DFT results

We ran DFT-r2SCAN on In2CuAg2Co (P3m1) and found that its V/N is 16.9 Å³/atom.

We ran SevenNet-l3i5 (machine-learned potential) on FeUS3 (Cmcm) (+2.4% uniaxial strain along [001]) and found that its V/N is 16.7 Å³/atom.

When ordered Ta1.5Nb0.5Ru (P-1) is calculated with DFT-PBEsol, the V/N is 16.2 Å³/atom.

When Sn4Au4CaSr (P4mm) is calculated with DFT-r2SCAN, the V/N is 24.7 Å³/atom.

When Al3Cu2Rh (P-3m1) is calculated with DFT (LDA), the V/N is 12.7 Å³/atom.

When AlRu5Ti4 (P4/mmm) (+1.2% uniaxial strain along [100]) is calculated with SevenNet-l3i5 (machine-learned potential), the V/N is 14.5 Å³/atom.

We ran DFT-HSE06 on PbBPO5 (P3121) (at 3 GPa) and found that its V/N is 11.6 Å³/atom. In the lab, PbBPO5 (P3121) at ambient pressure shows a volume of 11.55 Å³/atom (diffraction).

We ran DFT-HSE06 on ZnHgSeTe (C2) (P1 order with 67% unlike pairs) and found that its V/N is 29.0 Å³/atom.

When SnPt2Y (P6_3/mmc) is calculated with DFT-r2SCAN, the V/N is 20.2 Å³/atom.

When ScAgCu2F8 (I-4) (+2.4% biaxial strain in the (001) plane) is calculated with DFT-r2SCAN, the V/N is 12.3 Å³/atom.

When KH2I (P2_1/m) is calculated with rev-vdW-DF2, the V/N is 30.6 Å³/atom.

When RhSrO3 (P6_3/mmc) is calculated with WC, the V/N is 13.0 Å³/atom.